Simulation summary

DFT (PBEsol) gives rock-salt ScN (Fm-3m) (-2% biaxial strain in the (001) plane) a density of states within about 0.2 eV of the Fermi level of 0.035 states/eV per atom, an energy relative to the unstrained cell of 14.82 meV/atom and a mean in-plane stress, positive in tension of -10.90 GPa.

DFT (PBE) predicts that WNbO5 (I4mm) has a volume of 18.6 Å³/atom.

HSE06@PBE predicts that a sheet of GaTe (gallium telluride) (biaxial in-plane strain ε = +2.4%) has an electron affinity of 3.58 eV.

DFT (PBEsol) predicts that Mn2PdCo3 (P3m1) (strained +6.75% in shear between [0001] and [11-20]) has a magnetic moment of 0.89 μB/atom.

HSE06 hybrid DFT predicts that BaSrTi2O6 (Amm2) has a calculated smallest direct gap of 3.740 eV. As measured, BaSrTi2O6 (alloy, Pm-3m) has a smallest direct gap of 3.96 eV (film, optical transmittance).

MACE-MPA-0 (machine-learned potential) gives SnSi3Ge4 (P-43m) (-1% biaxial strain in the (001) plane) a lowest optical phonon at the zone centre (negative if imaginary) of 79.18 cm⁻¹.

r²SCAN+rVV10 gives TaSe2 (tantalum diselenide) (P6_3/mmc) an elastic constant C33 of 49.01 GPa, an elastic constant C44 of 8.77 GPa and a Poisson's ratio (Hill average) of 0.267.

r2SCAN meta-GGA predicts that Cd3F2Br4 (I4/mmm) (+2.4% biaxial strain in the (001) plane) (remark: without LO-TO splitting) has a highest zone-center phonon of 508 cm-1.